TiMnFeCo in F-43m by DFT-r2SCAN (remark: doubtful) => near-Fermi-level density of states (DOS, window half-width ≈ 0.2 eV) 0.893 states/eV per atom, average electron speed at the Fermi level 2.296 10⁵ m/s, degree of spin polarisation around E_F -30.57 %, largest atomic spin magnetic moment 3.153 Bohr magnetons
AlNb₄C₂As in P6̄m2, neutral As-on-Nb antisite defect (As_{Nb}) (site 2 of 2), 32-atom supercell by DFT-PBEsol => near-Fermi-level density of states (DOS, window half-width ≈ 0.4 eV) 0.399 states/eV per atom
VFeO₄ in I4̄m2 by PBE0-1/3 => calculated largest eigenvalue gap in the neighborhood of the Fermi level 5.649 eV, calculated occupied-unoccupied gap 5.649 eV, largest atomic spin magnetic moment 4.062 Bohr magnetons [experimental value: VFeO4 (P-1): optical gap 2.1 eV, ordered moment 4.51 μB (for Fe, the largest of three sites, along the ellipse's major axis, at 2 K, by neutron diffraction)]
V₂NbTaPbO₁₁ in R3m by rSCAN (remark: doubtful: it includes the strain energy of another functional's geometry) => enthalpy of formation -2.66 eV atom⁻¹
CuSr₂, (110)-oriented film, ≈8 Å thick, Cu → Pd substitution at the outermost Cu sites by DFT-PBEsol => near-Fermi-level density of states (DOS, window half-width ≈ 0.2 eV) 0.627 states/eV per atom
In₃Y₉O₂ in P3̄m1 by DFT-PBEsol => near-Fermi-level density of states (DOS, window half-width ≈ 0.4 eV) 0.769 states/eV per atom
CoTa₂ in I4/mcm, Pb substituting for Co (Pb_{Co}), site fraction 1/8 by r2SCAN+rVV10 => substitution energy 2.68 eV
Al₃Ga₃N₅As in P3m1 by MVS => near-Fermi-level density of states (DOS, window half-width ≈ 0.4 eV) 0.086 states/eV per atom
K2NaAlP2 in Ibam, Cs substituting for K, 1 in 8 by DD-r2SCANH => calculated largest eigenvalue gap in the neighborhood of the Fermi level 2.897 eV, calculated occupied-unoccupied gap 2.897 eV
Zn₃CdSTe₃ in Pm, neutral Te-site vacancy (V_{Te}) (site 2 of 3), vs. pure elements, 32 atoms/cell by r2SCAN-L (remark: doubtful: it includes the strain energy of another functional's geometry) => E_form 3.19 eV
ZnTi₂N MAX phase, Ir substituting for Zn (Ir_{Zn}), site fraction 1/8 by DFT-r2SCAN => substitution energy -0.50 eV
GaIn₂Te₂Se (100) in Imm2, t_film = 6.3 Å by DFT-PBEsol => work function 4.56 eV
TaTi₂ZrN₄ in P2/m, vanadium substituting for Ta, site fraction 1/4 by PET-OMat-S (machine-learned potential) => substitution energy 0.02 eV
Ga₂Au₃Y in P1̄, neutral Y-on-Au antisite defect (Y_{Au}) (next to 3 Au, 5 Ga and 2 Y), 24-atom supercell by DFT-PBEsol => average outward relaxation of the first-neighbor shell around the defect 0.090 Å, maximum change in position of a host atom 0.988 Å
Y₂CaTe₃ in P3̄m1, neutral Te-on-Ca antisite defect (Te_{Ca}), 24-atom supercell by DFT-HSE06 => near-Fermi-level density of states (DOS, window half-width ≈ 0.4 eV) 0.295 states/eV per atom
Y5Sc3As2P6 in R-3m by DFT-HSE06 => enthalpy of formation -1.75 eV atom⁻¹
KCs₂HSe₂O₈ in C2/m by DFT-PBEsol => V/N 18.2 A^3/atom
ZrHf₂SSe₃Te₂ in Cm by optB88-vdW (remark: doubtful: it includes the strain energy of another functional's geometry) => formation energy referenced to the Cm phases of Hf₃SSe₃Te₂ and Zr₃SSe₃Te₂ -0.481 meV atom⁻¹
PdPt₁₄Mn in P4/mmm, neutral Pt-site vacancy (V_{Pt}) (site 4 of 5), vs. pure elements, 32 atoms/cell by BEEF-vdW (remark: doubtful: it includes the strain energy of another functional's geometry) => E_form 0.80 eV
InIrO₄ in P2₁/c by DFT (LDA) (remark: doubtful: it includes the strain energy of another functional's geometry) => enthalpy of formation -1.41 eV atom⁻¹
InNiRh₂C in P4/mmm by HSE03 => G_Hill 69.85 GPa, polycrystalline Young's modulus (Hill) 190.1 GPa, C11 393.7 GPa, C12 173.1 GPa, C13 154.6 GPa, C33 309.1 GPa
rutile-type PdF₂ (001), t_film = 5.2 Å by WC (remark: doubtful: it includes the strain energy of another functional's geometry) => E_surf 0.75 J m-2
MnLi₂Br₅ in Cm by r2SCAN+rVV10 => largest atomic spin magnetic moment 3.853 Bohr magnetons
SnGe₂As₄ in P4̄2m, Ga substituting for Sn (Ga_{Sn}), site fraction 1/4 by optPBE-vdW => calculated occupied-unoccupied gap 0.000 eV
TiZrB₄ (112̄0) in P6/mmm, t_film = 4.6 Å by DFT-HSE06 => work function 4.23 eV
Al₅PSbAs₃ in Cm by HSE06@PBE => calculated E_g 1.35 eV
TlCaSbCl₆ in P312, neutral Cl-site vacancy (V_{Cl}), 27-atom supercell by DFT-PBEsol => calculated occupied-unoccupied gap 0.724 eV
CeSi₂ (110) in I4₁/amd, t_film = 8.6 Å by BEEF-vdW (remark: doubtful: it includes the strain energy of another functional's geometry) => E_surf 1.05 J m-2
Ba2CaAu in R3m, (11-20) surface, 8.9 Å film by DFT-HSE06 => calculated E_g 0.00 eV
MgSiO₃ post-perovskite, Cr substituting for Si (Cr_{Si}), site fraction 1/12 by DFT-PBEsol => total spin moment per cell 2 Bohr magnetons, largest atomic spin magnetic moment 1.725 Bohr magnetons
In₈AuLa₂ in P4/mmm, Pd substituting for Au (Pd_{Au}), site fraction 1/4 by r2SCAN+SOC => near-Fermi-level density of states (DOS, window half-width ≈ 0.4 eV) 0.417 states/eV per atom
Fe5CoPd2Pt2 in Pmm2 by r2SCAN+rVV10 (remark: doubtful: it includes the strain energy of another functional's geometry) => enthalpy of formation -0.17 eV atom⁻¹